Within DFT (r2SCAN), GeMoSi₃V [Amm2, No. 38] (under an applied pressure of 1.5 GPa) is found to have a lattice constant a of 4.511 Å, a lattice constant b of 4.517 Å, a lattice constant c of 7.858 Å, a density of 6.301 g/cm³, a mean distance to the nearest neighbour of 2.570 Å and a shortest distance from Mo to its first shell of neighbours of 2.572 Å.
Within DFT (PBEsol), Ga₂HfMo₂Sc [Amm2, No. 38] (-1.5% strain applied along the [010] axis) is found to have a lattice constant a of 8.684 Å, a lattice constant b of 5.152 Å, a lattice constant c of 9.137 Å, a density of 9.014 g/cm³, a mean distance to the nearest neighbour of 2.706 Å and a shortest distance from Mo to its first shell of neighbours of 2.461 Å.
H₁₂N₆NiO₄ [C2/m, No. 12] was studied in rev-vdW-DF2, where its volume equals 8.1 Å³/atom.
Within hybrid DFT (HSE06), BaO₃Ti [Amm2, No. 38] (under an applied pressure of 6 GPa) is found to have a theoretical smallest direct gap of 3.888 eV. As measured, BaO3Ti (tetragonal, P4mm) at ambient pressure has a smallest direct gap of 3.13 eV (single crystal, 298 K, from k^2 extrapolation, optical absorption edge).
half-Heusler TiCoSb [F-43m] (-1.2% uniaxial strain along [110]) was studied in DFT (r2SCAN), where its density equals 7.612 g/cm³, its mean distance to the nearest neighbour equals 2.516 Å, its shortest distance from Ti to its first shell of neighbours equals 2.512 Å, its longest distance from Ti to its first shell of neighbours equals 2.548 Å and its mean transverse strain equals 0.343 %.
HfO₈Si₃ [R3m, No. 160] was studied in MACE-MPA-0+D3(BJ) (machine-learned potential), where its volume equals 19.9 Å³/atom.
hcp Ni [P63/mmc] (-1.6% biaxial strain in the (11-20) plane) was studied in CHGNet 0.3.0 (machine-learned potential) (remark: without LO-TO splitting), where its highest zone-center phonon frequency equals 324 cm-1.
Within optB88-vdW, NbP [P6̄m2, No. 187] (remark: without LO-TO splitting) is found to have a highest zone-center phonon frequency of 352 cm-1. In the lab, NbP (I41md) shows a highest zone-centre phonon of 391 cm⁻¹ (single crystal, Raman at room temperature).
C₄GeSi₃ [R3m, No. 160] (under an applied pressure of 15 GPa) was studied in DFT (PBEsol), where its lattice constant a equals 2.858 Å, its lattice constant c equals 34.27 Å, its density equals 4.212 g/cm³, its mean distance to the nearest neighbour equals 1.791 Å, its shortest distance from C to its first shell of neighbours equals 1.713 Å and its longest distance from C to its first shell of neighbours equals 1.953 Å.
HfO2 [P-3m1] was studied in PBE+D3(BJ), where its lattice constant a equals 3.227 Å, its lattice constant c equals 4.633 Å, its density equals 8.365 g/cm³ and its mean distance to the nearest neighbour equals 2.098 Å. As measured, HfO2 (phase not stated) has a density of 10.1 g/cm³.
CrB-type BNi was studied in rSCAN, where its density of states within about 0.2 eV of the Fermi level equals 0.262 states/eV per atom and its mean Fermi velocity equals 5.224 10⁵ m/s.
Within PBE0@PBE, KLaO₆Zr₂ [P4/mmm, No. 123] (under an applied pressure of 2.5 GPa) is found to have a theoretical band gap of 5.64 eV.
O₅VW [Pmn2₁, No. 31] (biaxially strained by +2.4% in the (001) plane) was studied in DFT-LDA, where its density of states within about 0.4 eV of the Fermi level equals 0.208 states/eV per atom, its spin polarisation near the Fermi level equals 55.89 % and its largest spin moment on one atom equals 0.767 μB.
Within DFT (PBE), Cu₆InSn [P4/mmm, No. 123] is found to have a formation energy of 0.03 eV/atom.
Ag₅PdSn₂ [Pmm2, No. 25] was studied in PET-OMat-S (machine-learned potential), where its lowest optical phonon at the zone centre (negative if imaginary) equals 27.81 cm⁻¹.
TaAlN2 [P-6] (on the lattice of TaVN2) was studied in DFT (PBE) (remark: doubtful), where its density of states within about 0.4 eV of the Fermi level equals 0.274 states/eV per atom.
Within DFT (PBE), a sheet of BrRe₃Se₂Te₂ is found to have a lattice constant a of 6.772 Å, a lattice constant b of 6.945 Å, a mean distance to the nearest neighbour of 2.576 Å, a height between the outermost atoms of 8.346 Å, a shortest distance from Br to its first shell of neighbours of 2.535 Å and a longest distance from Br to its first shell of neighbours of 2.535 Å.
Within LAK, a sheet of MoTe₄W is found to have a theoretical smallest direct gap of 1.308 eV.
Within DFT (r2SCAN), As₆Ga₅In [P3m1, No. 156] is found to have a theoretical band gap of 0.45 eV.
Within PET-MAD-S 1.6 (machine-learned potential), rhombohedral perovskite AlBiO₃ (-1.2% strain applied along the [0001] axis) is found to have a volume of 11.0 Å³/atom.
Within DFT (r2SCAN), Co₂NiP₂Rh [P6̄2m, No. 189] is found to have a largest spin moment on one atom of 0.921 μB.
Within DFT-LDA, GeTa [P6₃/mmc, No. 194] is found to have a density of states within about 0.2 eV of the Fermi level of 0.846 states/eV per atom and a mean Fermi velocity of 4.054 10⁵ m/s.
Cs5Sr2As3 [I4/mmm] (+1.5% biaxial strain in the (100) plane) was studied in WC, where its theoretical band gap equals 0.27 eV.
Within DFT (PBEsol), beta-N₄Si₃ [P6₃/m, No. 176] (biaxially strained by -2.4% in the (0001) plane) is found to have a static dielectric constant of 8.3. Measurements on unstrained N4Si3 (β, P63/m) find a static permittivity of 9.12 (at 10 GHz).
CdO₂Sn [P4/nmm, No. 129] (cell parameters taken from MgSnO₂) was studied in DFT (r2SCAN), where its density of states within about 0.2 eV of the Fermi level equals 0.169 states/eV per atom.
Within PET-OMAD-S (machine-learned potential), GeSiTa₂ [Pmm2, No. 25] is found to have a bulk modulus of 177 GPa.
Co2GaAl [P4/mmm] (+1.6% biaxial strain in the (100) plane, other dimensions held) was studied in WC, where its density of states within about 0.2 eV of the Fermi level equals 0.567 states/eV per atom and its mean Fermi velocity equals 2.473 10⁵ m/s.
O₄SnZr [Cmmm, No. 65] was studied in HSE06@PBE, where its theoretical band gap equals 4.04 eV.
Within DFT (PBE), a sheet of Se₂Ti (under an in-plane biaxial strain of +2.4%) is found to have a work function of 5.39 eV.
Within SevenNet-0 (machine-learned potential), Zn2SSe [P3m1] is found to have a volume of 21.9 Å³/atom.
Within RPBE, CrO₄Ta [Cmmm, No. 65] (cell parameters taken from CrVO₄) is found to have a net magnetic moment of 0.50 μB/atom.
t-Te was studied in DFT (PBE), where its lattice constant a equals 4.492 Å, its lattice constant c equals 5.952 Å and its density equals 6.111 g/cm³. Experimentally, it has a = 4.457, c = 5.929 Å (hexagonal (A8), 293 K) and a density of 6.23 g/cm³ (A8, X-ray).